First-principles data

r2SCAN predicts that TlAgMnSnBr₆ (R3, rhombohedral) has a calculated energy gap of 2.44 eV.
vdW-DF-cx gives KAs2 (C2/m) a calculated energy gap of 0.42 eV.
HSE06 gives the CuIn₂Se₃Cl(010) surface (Cm, monoclinic) (4.1 Å slab) a calculated energy gap of 1.77 eV.
HSE06 gives a slab model of the (0001) surface of Mg₃La (thickness ≈ 8 Å) a calculated energy gap of 0.00 eV.
PBEsol gives the Co₂PtNi₄(100) surface (Imm2, orthorhombic) (5.1 Å slab) a calculated energy gap of 0.00 eV.
rVV10 gives W₃S₂ (I4/mmm, tetragonal) a calculated energy gap of 0.00 eV.
r2SCAN+SOC gives the IrPtGe₂(010) surface (P2₁/m, monoclinic) (3.7 Å slab) a calculated energy gap of 0.00 eV.
HISS+SOC predicts that the Pb₂HgF₆(100) surface (Immm, orthorhombic) (8.2 Å slab) has a calculated energy gap of 5.01 eV.
PBEsol predicts that the FrGaS₂(001) surface (C2/c, monoclinic) (5.4 Å slab) has a calculated energy gap of 2.73 eV.
HSE06 predicts that In2Al2P3As (P3m1) has a calculated energy gap of 2.16 eV.
HSE06 gives TiFe₂Al₅ (I4/mmm, tetragonal) a calculated energy gap of 0.00 eV.
PBEsol gives Ti₂NbMoFe₂ (C2/m, monoclinic) a calculated energy gap of 0.00 eV.
HSEsol gives the AuGa(112̄0) surface (P6₃/mmc, hexagonal) (9.6 Å slab) a calculated energy gap of 0.00 eV. Measurements on bulk AuGa (B31) find a band gap of 0 eV (a metal, no gap).
HSE12s gives MgSnFeF6 (C2) (remark: doubtful: the k-points may have missed a band edge, or a crossing of bands) a calculated energy gap of 4.45 eV.
HSE06 predicts that the AcZn₂VN₄(100) surface (I4̄2m, tetragonal) (5.3 Å slab) has a calculated energy gap of 1.35 eV.
HSE06 predicts that the BaCaPb(100) surface (Pnma, orthorhombic) (8.8 Å slab) (remark: doubtful: the cells may differ in a second way, such as a distortion that only some of them made, so their differences needn't come from the stated change) has a calculated energy gap of 0.00 eV.
HISS predicts that NbZnGa (P4/nmm) has a calculated energy gap of 0.00 eV.
HSE12 predicts that La2FeCoO6 (R-3) has a calculated energy gap of 3.82 eV.
PBEsol gives a slab model of the (100) surface of Zr₂ZnAl (t_film ≈ 11 Å, surface ∥ parent {110}_tet, Ga replacing the outermost Al) a calculated energy gap of 0.00 eV.
r2SCAN predicts that the SrPdNiGa₅(010) surface (Imm2, orthorhombic) (10.7 Å slab) has a calculated energy gap of 0.00 eV.
r2SCAN gives Cu₄ZnCdO₈ (F4̄3m, cubic) a calculated energy gap of 0.25 eV.
HSE06 gives the Zr₃FeAl₃Si₂(101̄0) surface (P6̄2m, hexagonal) (22.8 Å slab) a calculated energy gap of 0.00 eV.
r2SCAN gives the Zr₃Ir(100) surface (I4̄2m, tetragonal) (13.3 Å slab) a calculated energy gap of 0.00 eV. When bulk Zr3Ir (I-42m) is measured, the band gap is 0 eV (a metal, no gap).
optB88-vdW gives the Y₂Pt₆Al(001) surface (C2/m, monoclinic) (18.0 Å slab) a calculated energy gap of 0.00 eV.
HSE06 predicts that the TaNi₃(0001) surface (R3̄m, rhombohedral) (19.2 Å slab) has a calculated energy gap of 0.00 eV.
PBEsol+DMFT gives the Nb₈Co(100) surface (I4/mmm, tetragonal) (9.6 Å slab) a calculated energy gap of 0.00 eV.
HSE06 gives the YCu₄Zn₂(101) surface (I4/mmm, tetragonal) (7.8 Å slab) a calculated energy gap of 0.00 eV.
HISS gives the BZO(112̄0) surface (R3̄c, rhombohedral) (11.8 Å slab) a calculated energy gap of 5.82 eV. In the lab, bulk BaZrO3 (Pm-3m) shows a band gap of 5.1 eV (powder, UV-vis diffuse reflectance).
BLYP predicts that the Sc₄RhCu₂Ga(101̄0) surface (R3̄m, rhombohedral) (5.3 Å slab) has a calculated energy gap of 0.00 eV.
PBEsol predicts that the MgGdAg(101̄0) surface (P6̄2m, hexagonal) (13.2 Å slab) (remark: not the ground state) has a calculated energy gap of 0.00 eV.
HSE06 gives the HfCuSi₂(100) surface (P4/nmm, tetragonal) (9.1 Å slab) a calculated energy gap of 0.00 eV.
r2SCAN+D3(BJ) predicts that a 2D form of Sn₂PtS₄Se₂ (Cm, monoclinic) (2 layers thick) has a calculated energy gap of 1.23 eV.